Within DFT-PBEsol, Hg2Pd3 [C2/m, #12] is found to have a Debye temperature from elastic constants of 211.3 K.
Within DFT-PBEsol, Al2GaB2P5 [Cm] (+3% uniaxial strain along [010]) is found to have a cell volume per atom of 16.7 Å³ per atom.
Within DFT-r2SCAN, CaGeO6Se [P312, #149] is found to have a computed minimum direct band gap of 3.808 eV.
Within PET-OMAD-S (machine-learned potential), pseudowollastonite-type strontium metasilicate (+0.8% isotropic strain within the (100) plane) is found to have a cell volume per atom of 14.9 Å³ per atom. When unstrained SrSiO3 (C2/c) is measured, the volume is 14.87 Å³/atom (293 K, diffraction).
Within DFT-PBEsol, ordered Sr0.5Ca0.5ZrN2 [P4mm, #99] is found to have a hole conductivity effective mass (directional harmonic mean) of 0.542 m₀.
C2GeNb4Zn [P-6m2, #187] was studied in DFT-HSE06, where its density of states within about 0.2 eV of the Fermi energy equals 0.343 states/eV per atom.
LGSe (LiGaSe2) [I-42d, #122] was studied in PET-OMat-S+D3(BJ) (machine-learned potential), where its formation energy per atom equals -0.91 eV per atom.
NbRh3Ti2 [P4/mmm, #123] was studied in DFT-PBEsol (remark: without LO-TO splitting), where its highest Γ-point phonon frequency equals 287 cm-1.
Within LAK, AsBa2InO6 [Fm-3m, #225] (remark: doubtful) is found to have a hole conductivity effective mass (directional harmonic mean) of 1.258 m₀.
Within r2SCAN+D3(BJ), ZrSnS2Te2 [P3m1] (-1.5% uniaxial strain along [11-20]) is found to have a density of states within about 0.2 eV of the Fermi energy of 0.171 states/eV per atom, an elastic strain energy of 1.268 meV per atom and a uniaxial stress σ (positive in tension) of -0.972 GPa.
Within B3PW91, Li3NbO4 [I4/mmm] (+1.5% biaxial strain in the (110) plane) is found to have a cell volume per atom of 9.2 Å³ per atom. Experiment gives unstrained Li3NbO4 (C2/m) a volume of 9.48 Å³/atom (300 K, diffraction).
InLuSe2 [R3m, #160] ((0001) plane strained biaxially by +1%, remaining dimensions unchanged) was studied in DFT-PBEsol (remark: without LO-TO splitting), where its highest Γ-point phonon frequency equals 162 cm-1.
zinc metavanadate (ZnV2O6) [C2, #5] (+0.75% isotropic strain within the (100) plane) was studied in PET-OMat-S (machine-learned potential), where its cell volume per atom equals 14.8 Å³ per atom.
CaMgS2 [P4/mmm, #123] was studied in DFT-PBEsol, where its Debye temperature from elastic constants equals 503.0 K.
Within DFT (LDA), Co2CrNi2 [C2/m, #12] (remark: doubtful) is found to have a density of states within about 0.4 eV of the Fermi energy of 1.427 states/eV per atom, a spin polarization around the Fermi energy of -30.35 % and a maximum spin magnetic moment on a single atom of 1.158 Bohr magnetons.
Within DFT-r2SCAN, AuCaSb [P63mc, #186] (-1.2% uniaxial deformation along [1-100]) is found to have an a-axis lattice constant of 4.615 Å, a cell parameter along the c axis of 8.078 Å, a D_calc of 7.926 g/cm3, a mean nearest-neighbour (NN) spacing of 2.862 Å, a minimum first-shell coordination distance d_min of Au of 2.710 Å and a longest Au–X distance (X = first-shell neighbor) of 3.491 Å.
Within DFT-r2SCAN, AgAuBa2Sb2 [Pc, #7] (-0.5% uniaxial deformation along [100]) is found to have a cell volume per atom of 31.6 Å³ per atom.
IrPt [I41/amd] was studied in PET-OMat-S (machine-learned potential), where its formation energy per atom equals 0.06 eV per atom.
GaAl2As2Sb [P3m1] was studied in DFT-r2SCAN, where its cell volume per atom equals 24.9 Å³ per atom.
Within DFT-r2SCAN, CaScRh2 [P4/mmm] is found to have a cell volume per atom of 18.0 Å³ per atom.
Within GW (G0W0@PBE), PbSSe4Zn4 [R3m, #160] (with the lattice vectors of CdZn4SSe4) is found to have a computed minimum direct band gap of 1.740 eV.
Within DFT-HSE06, Ag2HPS4 [P1] is found to have a computed band-gap energy of 2.90 eV.
Fe2PdPt [Cmmm, #65] was studied in DFT-PBEsol, where its computed band-gap energy equals 0.00 eV.
Cu2S4TiZn [I-42m, #121] was studied in PET-MAD-S 1.6 (machine-learned potential), where its lowest ω_opt(Γ) (< 0 if imaginary) equals 72.19 cm-1.